First-principles data

- Eu2ZnGe2OS6 [P-42_1m, tetragonal]: r²SCAN+D3 E_form -1.44 eV atom⁻¹
- orthorhombic PdSe2 [Pbca]: GGA-PBE E_form -0.29 eV atom⁻¹
- KSb5S8 [Pc]: HSE06, corrected for spin-orbit coupling E_form -0.42 eV atom⁻¹
- alpha-SrSiO3: HSEsol E_form -3.21 eV atom⁻¹ [measured: formation enthalpy -1633.9 kJ/mol (298 K)]
- NdTe2 (neodymium telluride) [P4/nmm, tetragonal]: BLYP E_form -1.21 eV atom⁻¹
- CsYCdSe3 (cesium yttrium cadmium selenide) [Cmcm, orthorhombic]: HSEsol E_form -1.57 eV atom⁻¹
- smithsonite (ZnCO3): PET-OMATPES (a learned potential that was trained on r²SCAN), at its own relaxed structure and not DFT's E_form -1.54 eV atom⁻¹ [measured: formation enthalpy -816 kJ/mol (trigonal)]
- Ni2SiO4 spinel: RPBE E_form -1.36 eV atom⁻¹ [measured: formation enthalpy -328 kcal/mol (spinel, 298 K)]
- colquiriite-type LiSrAlF6: SCAN E_form -3.89 eV atom⁻¹
- Al2W3O12 (aluminum tungsten oxide) [Pbcn, orthorhombic]: rVV10 E_form -2.56 eV atom⁻¹
- Tl4Nb2S11 [P-1]: SCAN E_form -0.64 eV atom⁻¹
- intermetallic YRh2 [Fd-3m, cubic]: optB86b-vdW E_form -0.75 eV atom⁻¹ [measured: formation enthalpy -196 kJ/mol, or -0.678 eV per atom (by direct-synthesis calorimetry)]
- Al2SiO4(OH)2 [Pnma]: GGA-PBEsol E_form -2.48 eV atom⁻¹
- Ba2In2Se5 (barium indium selenide) [Pbca, orthorhombic]: r²SCAN0 E_form -1.63 eV atom⁻¹
- beta-LiAl [Fd-3m, cubic]: HSE E_form -0.22 eV atom⁻¹ [measured: formation enthalpy -48.1 kJ/mol (298 K)]
- perovskite KMgF3 [Pm-3m]: HSE06+D3 E_form -3.51 eV atom⁻¹
- α-Sr3(PO4)2 [R-3m]: GGA-PBE E_form -2.88 eV atom⁻¹ [measured: formation enthalpy -985.4 kcal/mol (298 K)]
- Li3BO3 [P2_1/c, monoclinic]: RPBE E_form -2.14 eV atom⁻¹
- pyrite-type RhSe2: LDA E_form -0.48 eV atom⁻¹
- Na2Be4(B2O5)(BO3)2 [P1, triclinic]: GGA-PBE E_form -2.50 eV atom⁻¹
- Pb3(B3O7)(NO3) [Pnma, orthorhombic]: optB88-vdW E_form -1.77 eV atom⁻¹
- LiBaB9O15 [R-3c, rhombohedral]: PBE+D3 E_form -2.55 eV atom⁻¹
- tetragonal Mn2Sb [P4/nmm, tetragonal]: SCAN E_form -0.10 eV atom⁻¹ [measured: formation enthalpy -7.8 kcal/mol (298 K)]
- rutile MnF2 [P42/mnm]: optB86b-vdW E_form -2.44 eV atom⁻¹ [measured: formation enthalpy -190 kcal/mol (298 K)]
- Pb2VO2(SeO3)2Cl [P2_1, monoclinic]: HSE06+D3 E_form -1.35 eV atom⁻¹
- In(OH)3 [R-3, rhombohedral]: BLYP E_form -1.20 eV atom⁻¹ [measured: In(OH)3 (Im-3): formation enthalpy -895 kJ/mol (298 K)]
- Pd3Si (palladium silicide) [Pnma, orthorhombic]: HSEsol E_form -0.77 eV atom⁻¹ [measured: formation enthalpy -253 kJ/mol (298 K)]
- intermetallic Y5Sn3 [P6_3/mcm, hexagonal]: optB86b-vdW E_form -0.82 eV atom⁻¹ [measured: formation enthalpy -582.4 kJ/mol (calorimetry)]
- ZrCl4 (zirconium chloride) [P2/c, monoclinic]: revPBE (remark: it relaxed far from the starting structure) E_form -1.81 eV atom⁻¹ [measured: formation enthalpy -982 kJ/mol, or -2.036 eV/atom (298 K)]
- wurtz-stannite AgCd2GaS4: revTPSS E_form -0.51 eV atom⁻¹
- NaLuS2 (sodium lutetium sulfide) [R-3m, rhombohedral]: LDA E_form -1.90 eV atom⁻¹
- rock-salt BaSe [Fm-3m]: r²SCAN E_form -2.39 eV atom⁻¹ [measured: formation enthalpy -89 kcal/mol (298.15 K)]